Calculated properties

In experiments on CO2 (Pa-3), the volume is 14.82 Å³/atom (150 K, diffraction). At the r2SCAN meta-GGA level, CO2 in I-4m2, #119 shows a volume of 8 A^3/atom.

At the r2SCAN+rVV10 level, VWS2Te2 in P3m1 (on the lattice of NbWS2Te2) shows a lowest zone-center optical phonon frequency (negative if imaginary) of 19.79 cm⁻¹.